Calculations on InB4Sb5 (R3m) with LAK yield a calculated band gap of 0.00 eV.
Calculations on Ag₂NaPS₄ (No. 121) (uniaxial strain ε = -2.4% along [001]) with DFT (PBE) yield a calculated band gap of 1.69 eV.
Calculations on GeMg₃O₆Zn₂ (No. 156) with DFT (PBEsol) yield a calculated band gap of 0.87 eV.
Calculations on wurtzite gallium nitride (No. 186) (biaxially strained by +0.5% in the (0001) plane) with DFT (PBE) yield a calculated band gap of 1.94 eV. In the lab, unstrained GaN (2H, P63mc) shows a band gap of 3.39 eV (direct).
Calculations on SrPbP (P-6m2) (at 6 GPa) with DFT-LDA yield a calculated band gap of 0.00 eV.
Calculations on HfCSi (Fdd2) (at 1.5 GPa) with revTPSS yield a calculated band gap of 0.00 eV.
With DFT (PBEsol), we obtain for tetragonal strontium hafnate (No. 140) (biaxially strained by -2.25% in the (001) plane) (remark: doubtful) a calculated band gap of 4.02 eV. In the lab, unstrained SrHfO3 (cubic perovskite, Pm-3m) shows a band gap of 6.1 eV.
Calculations on In4GaBAs6 (Cm) with DFT (PBEsol) yield a calculated band gap of 0.00 eV.
Calculations on Rb2AgSbBr6 (Fm-3m) (on the lattice of K2AgSbBr6) with r2SCAN meta-GGA yield a calculated band gap of 1.04 eV.
With LAK, we obtain for Pb2MgS2Se (P3m1) (on the lattice of Pb2CdS2Se) a calculated band gap of 1.50 eV.
With optB88-vdW, we obtain for the strontium zirconium niobium oxide Sr₂ZrNbO₆ (No. 123) (P = 9 GPa) a calculated band gap of 0.00 eV.
Calculations on GeSi₃ (No. 8) (biaxially strained by -3% in the (001) plane) with GFN1-xTB (tight binding) (remark: doubtful: the gap is so narrow that the bands may be crossed or inverted) yield a calculated band gap of 0.09 eV.
With GW (G0W0 from PBE), we obtain for aluminum niobate (No. 115) (P = 6 GPa) a calculated band gap of 3.55 eV.
Calculations on Y3InGaN5 (R3m) with HSE03 yield a calculated band gap of 2.09 eV.
Calculations on GaAl2PAs2 (P3m1) (+2.25% biaxial strain in the (0001) plane) with HSE06@PBE yield a calculated band gap of 1.40 eV.
With revTPSS, we obtain for NbReS₃Se (No. 156) a calculated band gap of 0.00 eV.
Calculations on intermetallic LaIr₃ (No. 166) (uniaxially strained by +3% along [1-100], zero transverse strain) with r2SCAN meta-GGA yield a calculated band gap of 0.00 eV. In the lab, unstrained LaIr3 (R-3m) shows a band gap of 0 eV (a metal, no gap).
Calculations on Ni3Sn2Sb2 (Cm) (+1.5% biaxial strain in the (001) plane) with DFT (PBEsol) yield a calculated band gap of 0.00 eV.
Calculations on a sheet of CuBr with DFT-LDA yield a calculated band gap of 2.03 eV.
With HSE06@PBE, we obtain for the thallium gallium fluoride TlGaF₄ (No. 119) a calculated band gap of 5.49 eV.
Calculations on the lead calcium tin oxide PbCaSn₂O₆ (No. 121) with r2SCAN meta-GGA yield a calculated band gap of 2.28 eV.
With HSEsol, we obtain for CSi₅Sn₂ (No. 35) a calculated band gap of 0.00 eV.
Calculations on yttrium orthoaluminate (No. 167) with HSE06@PBE yield a calculated band gap of 6.98 eV.
Calculations on a free-standing 2D crystal of Hf₂S₅SeTi with HSE06 hybrid DFT yield a calculated band gap of 1.24 eV.
Calculations on the strontium aluminum tin hydride SrAlSnH (No. 156) with HSE06@PBE yield a calculated band gap of 1.06 eV.
Calculations on anatase (titanium dioxide) with PBEsol0 yield a calculated band gap of 4.25 eV. Experiment gives it a band gap of 3.2 eV (anatase).
Calculations on zinc-blende aluminum arsenide (biaxially strained by -1.6% in the (110) plane) with DFT (PBE) yield a calculated band gap of 1.29 eV. As measured, unstrained AlAs (zincblende, F-43m) has a band gap of 2.15 eV (298 K).
With DFT (PBE), we obtain for CSZr (No. 12) (biaxially strained by -2% in the (001) plane) a calculated band gap of 0.00 eV.
Calculations on dhcp aluminum (No. 194) (P = 6 GPa) with r2SCAN meta-GGA yield a calculated band gap of 0.00 eV. Experiment gives Al (phase not stated) at ambient pressure a band gap of 0 eV (a metal, no gap).
Calculations on tetragonal barium peroxide with PBE0@PBE yield a calculated band gap of 4.72 eV.
Calculations on the cesium sodium iodide Cs₂NaI₃ (No. 164) with HSE06@PBE yield a calculated band gap of 4.59 eV.
With DFT (PBEsol), we obtain for intermetallic CoAgCu (No. 156) (biaxially strained by -4.5% in the (0001) plane) a calculated band gap of 0.00 eV.